Simulation summary

| Crystal | Symmetry | Case | Functional | Remark | Result | expt. |
|---|---|---|---|---|---|---|
| Sr$_{4}$ZnTl | P4/mmm | - | HSE12s | - | lowest optical phonon at the zone centre (negative if imaginary) 32.34 cm⁻¹ | - |
| ZrSnO$_{4}$ | I-4m2 | - | r²SCAN | - | computed band gap 3.92 eV | - |
| Zr2NiIn | P4/mmm | - | HISS | - | elastic constant C33 176.1 GPa; elastic constant C44 23.14 GPa; Poisson's ratio (Hill average) 0.407; longitudinal speed of sound in a polycrystal 4.443 km/s; transverse speed of sound in a polycrystal 1.757 km/s; elastic Debye temperature 222.6 K | - |
| Cs$_{2}$LiScCl$_{6}$ | P-3m1 | - | PET-OMat-S (machine-learned potential) | - | lowest optical phonon at the zone centre (negative if imaginary) 30.57 cm⁻¹ | - |
| ZnSiN$_{2}$ | R-3m | - | LDA | without LO-TO splitting | highest zone-center phonon 747 cm⁻¹ | - |
| La$_{2}$Rh$_{3}$Ge | R-3m | - | rSCAN | - | density of states within about 0.2 eV of the Fermi level 0.478 states/eV per atom | - |
| In$_{2}$S$_{2}$Se | Immm | - | optB88-vdW | - | volume 25.2 Å³ per atom | - |
| PtNi5 | P-6m2 | -0.75% biaxial strain in the (0001) plane | PET-OMat-S (machine-learned potential) | - | energy relative to the unstrained cell 1.677 meV/atom; mean in-plane stress, positive in tension -3.061 GPa | - |
| Ti$_{3}$Te | Pm-3m | - | RPA@r²SCAN | - | formation energy -0.32 eV per atom | - |
| Cs$_{4}$TlBr$_{5}$ | I4 | - | MACE-MPA-0 (machine-learned potential) | - | lowest optical phonon at the zone centre (negative if imaginary) 28.47 cm⁻¹ | - |
| PdSeO$_{4}$ | C2/c | uniaxially strained by +3.6% along [100], zero transverse strain | PBEsol | - | static dielectric constant 6.3 | - |
| YAgZn | P-6m2 | lattice fixed to that of YAgAl | PBEsol | - | density of states within about 0.4 eV of the Fermi level 0.746 states/eV per atom; Drude plasma energy (mean over directions) 5.008 eV; Drude plasma energy (in the basal plane) 5.119 eV; Drude plasma energy (along c) 4.777 eV; resistivity times mean free path, ρλ (mean over directions) 10.73 10⁻¹⁶ Ω m²; resistivity times mean free path, ρλ (in the basal plane) 10.70 10⁻¹⁶ Ω m² | - |
| 3R-AgInO$_{2}$ | - | uniaxially strained by +2.4% along [1-100], zero transverse strain | HSE06 | - | computed smallest direct gap 2.444 eV; energy relative to the unstrained cell 4.666 meV/atom; uniaxial stress, positive in tension 4.116 GPa | unstrained AgInO2 (3-layer polytype, R-3m): smallest direct gap = 3.0 eV (powder, diffuse reflectance) |
| rock salt NaF | - | - | PBEsol+D3 | - | computed band gap 6.27 eV | band gap = 11.0 eV |
| HfPtPd2 | P4/mmm | - | LDA | - | volume 15.2 Å³ per atom | - |
| Mo$_{2}$PtRh | P4/mmm | - | HSE06 | - | density of states within about 0.2 eV of the Fermi level 0.495 states/eV per atom; mean Fermi velocity 6.011 10⁵ m/s | - |
| GaAlTeS | P3m1 | - | HSE06+D3(BJ) | - | computed smallest direct gap 1.629 eV | - |
| MoIr$_{2}$Al | P4/mmm | - | SCAN+rVV10 | - | density of states within about 0.2 eV of the Fermi level 0.241 states/eV per atom; mean Fermi velocity 8.308 10⁵ m/s | - |
| InGa$_{4}$NAs$_{4}$ | R3m | - | GFN1-xTB (tight binding) | - | volume 21.6 Å³ per atom | - |
| ScLaZnIn | F-43m | - | MACE-MPA-0 (machine-learned potential) | without LO-TO splitting | highest zone-center phonon 150 cm⁻¹ | - |
| Al$_{2}$S$_{2}$Se | I4$_{1}$md | - | PBEsol | - | static dielectric constant 7.4 | - |
| MoRu$_{2}$Zn | Fm-3m | at 10 GPa | HISS | - | density of states within about 0.2 eV of the Fermi level 0.076 states/eV per atom | - |
| Mg$_{4}$LaSi$_{3}$ | P4/mmm | lattice fixed to that of Mg$_{4}$LaGa$_{3}$ | HISS | - | computed band gap 0.00 eV | - |
| Sr$_{2}$LaAgF$_{8}$ | I4/mmm | - | r²SCAN+D3(BJ)-ATM | - | formation energy -3.81 eV per atom | - |
| Ag$_{2}$ScBO$_{4}$ | I-4 | - | SevenNet-0 (machine-learned potential) | - | shear modulus (Hill average) 16.53 GPa; Young's modulus (Hill average) 47.50 GPa; elastic constant C11 157.4 GPa; elastic constant C12 109.0 GPa; elastic constant C13 112.6 GPa; elastic constant C33 147.5 GPa | - |
| Zn4S3Te | R3m | - | HSE06 | - | formation energy -0.83 eV per atom | - |
| NaBi2TaO6 | R3 | - | PBEsol | - | electron effective mass 0.87 electron masses | - |
| Cr$_{2}$Mn | Cmcm | +0.8% (010) biaxial strain | CHGNet 0.3.0 (machine-learned potential) | - | lowest optical phonon at the zone centre (negative if imaginary) 39.99 cm⁻¹ | - |
| AlB2-type ZrB$_{2}$ | P6/mmm | -1.6% axial strain in the [1-100] direction | r²SCAN | - | lattice constant a 3.129 Å; lattice constant c 3.568 Å; density 6.142 g/cm³; mean distance to the nearest neighbour 2.043 Å; shortest distance from Zr to its first shell of neighbours 2.535 Å; longest distance from Zr to its first shell of neighbours 2.549 Å | unstrained ZrB2 (P6/mmm): a = 3.17, c = 3.53 Å, density = 6.2 g/cm³ |
| NiSn | Pm-3m | - | HSE06 | - | computed band gap 0.00 eV | - |
| Ta$_{2}$Nb | C2/m | - | r²SCAN | - | volume 18.1 Å³ per atom | - |
| TiNbPtAl$_{3}$ | Amm2 | - | HSE06 | - | computed band gap 0.00 eV | - |